DFT results

Hf5Pt4Au (space group P4/mmm)
functional: HSE06
N(E) within ~0.2 eV of EF: 0.632 states/eV per atom

Co4ZnAl3 (space group P4/mmm)
functional: AM05
N(E) within ~0.2 eV of EF: 0.333 states/eV per atom

Pt3Al5 (space group Cmmm)
functional: r2SCAN+SOC
N(E) within ~0.2 eV of EF: 0.241 states/eV per atom

ZrScC4 (space group P6/mmm), lattice parameters set to ZrScB4 values
functional: r2SCAN
N(E) within ~0.2 eV of EF: 0.349 states/eV per atom

SnSi4C (space group Imm2), -3.6% (001) biaxial strain
functional: r2SCAN
N(E) within ~0.2 eV of EF: 0.205 states/eV per atom
average in-plane normal stress (+ tensile, − compressive): -5.921 GPa

WSiC2 (space group R3m), uniaxial ε_[1-100] = +1.6%, ε⊥ = 0
functional: r2SCAN+rVV10
N(E) within ~0.2 eV of EF: 0.389 states/eV per atom
mean magnitude of the group velocity on the Fermi surface: 3.490 10⁵ m/s

MoRu3Ni2 (space group Amm2)
functional: rev-vdW-DF2
N(E) within ~0.2 eV of EF: 1.060 states/eV per atom

Mg3RuPd2Si3 (space group P-62m)
functional: r2SCAN
N(E) within ~0.2 eV of EF: 0.408 states/eV per atom

fct CoPt, biaxially strained by -2.25% in the (001) plane, cell otherwise fixed
functional: LDA
N(E) within ~0.2 eV of EF: 1.180 states/eV per atom
mean magnitude of the group velocity on the Fermi surface: 3.951 10⁵ m/s
spin polarization around the Fermi energy: -31.65 %
max. atomic spin moment ms: 1.596 μ_B
average in-plane normal stress (+ tensile, − compressive): -17.05 GPa
measured: CoPt (P4/mmm): ordered moment 1.7 μB (for Co, on a powder)

W5MoNi2 (space group P-4m2)
functional: OFR2
N(E) within ~0.2 eV of EF: 1.065 states/eV per atom

Fe5PtPd3Ni (space group P4mm), -1% biaxial strain in the (100) plane
functional: PBEsol
N(E) within ~0.2 eV of EF: 0.703 states/eV per atom
spin polarization around the Fermi energy: -55.31 %
max. atomic spin moment ms: 2.850 μ_B
energy difference ΔE with respect to the unstrained lattice: 3.577 meV atom⁻¹
average in-plane normal stress (+ tensile, − compressive): -4.434 GPa

Y3AuIn5 (space group P-62m)
functional: r2SCAN
N(E) within ~0.2 eV of EF: 0.437 states/eV per atom
GH: 34.93 GPa
Hill Young's modulus EH: 89.85 GPa
C11: 104.1 GPa
C12: 58.15 GPa
C13: 46.56 GPa

SrNbPO2 (space group P4/mmm)
functional: LDA
N(E) within ~0.2 eV of EF: 0.122 states/eV per atom

HfVSi (space group P4/nmm)
functional: r2SCAN
N(E) within ~0.2 eV of EF: 0.405 states/eV per atom
GH: 78.79 GPa
Hill Young's modulus EH: 205.4 GPa
C11: 221.4 GPa
C12: 194.3 GPa
C13: 94.56 GPa

TiRuNi2Si5 (space group P3m1)
functional: MS2
N(E) within ~0.2 eV of EF: 0.290 states/eV per atom

Nb2Mo2CN3 (space group P3m1), [0001] axis strained uniaxially by -2.4%
functional: r2SCAN+rVV10
N(E) within ~0.2 eV of EF: 0.400 states/eV per atom

Co3AgCu4 (space group Cm), +2.25% shear strain between [100] and [010]
functional: PBEsol
N(E) within ~0.2 eV of EF: 0.872 states/eV per atom
spin polarization around the Fermi energy: -58.07 %
max. atomic spin moment ms: 1.654 μ_B
energy difference ΔE with respect to the unstrained lattice: 0.838 meV atom⁻¹
shear stress: 1.007 GPa

Cd4SnS5 (space group R-3m)
functional: vdW-DF-C09
N(E) within ~0.2 eV of EF: 0.092 states/eV per atom

SrPd2Si2 (space group P4/nmm), +2.25% [001]/[110] shear strain
functional: HLE17
N(E) within ~0.2 eV of EF: 0.453 states/eV per atom

TiCo4Cu (space group F-43m)
functional: rev-vdW-DF2
N(E) within ~0.2 eV of EF: 1.386 states/eV per atom
spin polarization around the Fermi energy: -60.95 %
max. atomic spin moment ms: 1.085 μ_B

VGeO4 (space group I-4)
functional: LDA
N(E) within ~0.2 eV of EF: 0.495 states/eV per atom
spin polarization around the Fermi energy: 94.84 %
max. atomic spin moment ms: 0.847 μ_B

Ag2Cd3Sn (space group C2/m), lattice parameters set to Ag2In3Sn values
functional: PBEsol
N(E) within ~0.2 eV of EF: 0.331 states/eV per atom

ZrNbMn4 (space group F-43m), ferromagnetic alignment
functional: r2SCAN
N(E) within ~0.2 eV of EF: 0.561 states/eV per atom
spin polarization around the Fermi energy: 41.63 %
max. atomic spin moment ms: 1.994 μ_B

Lu2FeO4 (space group I4/mmm)
functional: PBEsol+SOC
N(E) within ~0.2 eV of EF: 0.288 states/eV per atom
max. atomic spin moment ms: 2.224 μ_B
maximum on-site orbital magnetic moment (absolute value): 0.032 μ_B

MoPd3 (space group R-3m)
functional: TM
N(E) within ~0.2 eV of EF: 1.067 states/eV per atom
mean magnitude of the group velocity on the Fermi surface: 3.689 10⁵ m/s

VNbGe2 (space group P-6m2), pressurized to 5 GPa
functional: r2SCAN
N(E) within ~0.2 eV of EF: 0.335 states/eV per atom
mean magnitude of the group velocity on the Fermi surface: 2.695 10⁵ m/s
spin polarization around the Fermi energy: 65.32 %
max. atomic spin moment ms: 2.114 μ_B

MgTi2C (space group R3m)
functional: rev-vdW-DF2
N(E) within ~0.2 eV of EF: 0.727 states/eV per atom
mean magnitude of the group velocity on the Fermi surface: 2.596 10⁵ m/s

MgTaIr2 (space group P4/mmm)
functional: PBEsol
N(E) within ~0.2 eV of EF: 0.688 states/eV per atom
mean magnitude of the group velocity on the Fermi surface: 4.195 10⁵ m/s

Sr2IrPtSi2 (space group P-4m2), +1.8% [100]/[001] shear strain
functional: r2SCAN
N(E) within ~0.2 eV of EF: 0.298 states/eV per atom
energy difference ΔE with respect to the unstrained lattice: 0.548 meV atom⁻¹
shear stress: 0.411 GPa

Fe4CoPd2Ni (space group I4/mmm), -1.2% (001) biaxial strain
functional: HSE06
N(E) within ~0.2 eV of EF: 0.357 states/eV per atom
spin polarization around the Fermi energy: -43.14 %
max. atomic spin moment ms: 3.243 μ_B

Co4AgAl5 (space group P4/mmm)
functional: r2SCAN
N(E) within ~0.2 eV of EF: 0.310 states/eV per atom
spin polarization around the Fermi energy: 30.09 %
GH: 87.99 GPa
Hill Young's modulus EH: 222.1 GPa
C11: 260.8 GPa
C12: 91.71 GPa

CuIr7 (space group Fm-3m), -3% biaxial strain in the (001) plane, other dimensions held
functional: OFR2
remark: doubtful: the average over energy may be far from the value at the Fermi level itself, and can even change the other way
N(E) within ~0.2 eV of EF: 1.225 states/eV per atom